Q: What does HSE06 give for Na3Zn in Fm-3m, #225 (remark: doubtful: it includes the strain energy of another functional's geometry)?
A: The heat of formation is 0.10 eV/atom.

Task: estimate the r2SCAN result for RhCo2Ni9 in P4/mmm, #123.
Answer: heat of formation 0.01 eV/atom

Q: What does PBEsol give for Hf3Ru3GeSi2 in P-62m, #189?
A: The heat of formation is -0.88 eV/atom.

Task: estimate the PBEsol result for YIn3AlN5 in Imm2.
Answer: heat of formation -0.51 eV/atom

Q: What does PBEsol give for Ba3In2Bi4 in C2/m, #12?
A: The heat of formation is -0.67 eV/atom.

Task: estimate the r2SCAN result for FeMnO3 in P2_1/m, #11 (remark: doubtful: it includes the strain energy of another functional's geometry).
Answer: heat of formation -1.73 eV/atom

Task: estimate the TM result for MnCo2Ni9 in P4/mmm, #123 (remark: doubtful: it includes the strain energy of another functional's geometry).
Answer: heat of formation -0.04 eV/atom

Task: estimate the r2SCAN result for Mo2PtNiSi2 in F-43m, #216.
Answer: heat of formation -0.03 eV/atom

Q: What does MACE-MPA-0 (machine-learned potential) give for NpSb2 in Cmce?
A: The heat of formation is -0.24 eV/atom.

Task: estimate the PBEsol result for Ni2CuSn2 in P3m1, #156.
Answer: heat of formation -0.23 eV/atom

Q: What does MS-PBEl give for EuAg2GeSi in I4mm, #107?
A: The heat of formation is -0.39 eV/atom.

Task: estimate the r2SCAN+rVV10 result for ordered K0.5Li0.5Sn2Cl5 in I422, #97 (remark: doubtful: it includes the strain energy of another functional's geometry).
Answer: heat of formation -1.40 eV/atom

Task: estimate the r2SCAN result for Ni2Cu4SnSb7 in Pm, #6.
Answer: heat of formation 0.03 eV/atom

Q: What does r2SCAN give for LaPd3Ni2 in P6/mmm, #191?
A: The heat of formation is -0.44 eV/atom.

Q: What does PBEsol give for Rh3Ni3Ru2Al8 in P4/mmm, #123 (P4/mmm ordered phase, 50% dissimilar pairs)?
A: The heat of formation is -0.84 eV/atom.

Task: estimate the vdW-DF2 result for In2AsPO6 in R3m (remark: doubtful: it includes the strain energy of another functional's geometry).
Answer: heat of formation -1.34 eV/atom

Q: What does PBEsol give for CuIn5S4Se4 in P-42m?
A: The heat of formation is -0.51 eV/atom.

Task: estimate the LDA result for ordered HfGe0.5Si0.5O4 in P2/m, #10 (remark: doubtful: it includes the strain energy of another functional's geometry).
Answer: heat of formation -3.07 eV/atom

Task: estimate the PET-OMat-S (machine-learned potential) result for Na2PdS2 in Cmc21.
Answer: heat of formation -0.86 eV/atom

Task: estimate the r2SCAN result for CaCdMg4Cu4 in P-1, #2 (remark: doubtful: it includes the strain energy of another functional's geometry).
Answer: heat of formation -0.03 eV/atom

Task: estimate the r2SCAN result for MnNi3Se2S2 in Cmm2.
Answer: heat of formation -0.46 eV/atom

Task: estimate the r2SCAN result for CuAgGa2Se4 in P1, #1.
Answer: heat of formation -0.49 eV/atom

Q: What does rev-vdW-DF2 give for W2CrS4Se2 in P3m1, #156?
A: The heat of formation is -0.80 eV/atom.

Q: What does HSE06 give for Pb3Te4 in R-3m, #166 (remark: doubtful: it includes the strain energy of another functional's geometry)?
A: The heat of formation is -0.24 eV/atom.

Q: What does HSE06 give for MnFe8Ni3 in Pmmm, #47 (remark: doubtful)?
A: The heat of formation is -0.14 eV/atom.

Task: estimate the MACE-MPA-0 (machine-learned potential) result for Ca2Sc2O5 in C2/m.
Answer: heat of formation -3.38 eV/atom

Task: estimate the r2SCAN result for ordered Zn0.2Hg0.8Se0.4Te0.6 in C2/m, #12.
Answer: heat of formation -0.12 eV/atom

Q: What does PBEsol give for SiS2 in C2/c, #15?
A: The heat of formation is -0.46 eV/atom.
Experimentally, SiS2 (Ibam) has a formation enthalpy of -0.88 eV/atom (298 K, thermochemical tables).

Q: What does r2SCAN give for In4GaN5 in I-4 (remark: doubtful: two programs disagree under PBEsol)?
A: The heat of formation is -0.18 eV/atom.

Q: What does r2SCAN give for RhCu2Al3 in P-3m1?
A: The heat of formation is -0.57 eV/atom.

Task: estimate the HSE06 result for Cd3PbS2Te2 in R3m.
Answer: heat of formation -0.53 eV/atom

Q: What does r2SCAN give for Ca4PbO5 in I4, #79?
A: The heat of formation is -2.80 eV/atom.